First-principles data

- CrNiP in Pnma, #62: DFT-PBE net magnetization 0.00 Bohr magnetons per atom; vs experiment: saturation moment per atom = 0.272 μB (polycrystal, 4.2 K, SQUID magnetometry)
- LaLuSe$_3$ in Cmcm, #63: DFT (r2SCAN) net magnetization 0.00 Bohr magnetons per atom
- SrHg(CO3)2 in P21/c: DFT (r2SCAN) net magnetization 0.00 Bohr magnetons per atom
- Ag$_2$CrO$_4$ in Fd$\bar{3}$m, #227: DFT (r2SCAN) net magnetization 0.00 Bohr magnetons per atom
- TiVP in P$\bar{6}$2m, #189: DFT (r2SCAN) net magnetization 0.41 Bohr magnetons per atom
- NaTaTeO6 in P21: DFT (r2SCAN) net magnetization 0.00 Bohr magnetons per atom
- BaFeGaO$_4$ in C2, #5: r²SCAN+rVV10 net magnetization 0.00 Bohr magnetons per atom
- AcTe in Fm-3m: r²SCAN+rVV10 net magnetization 0.00 Bohr magnetons per atom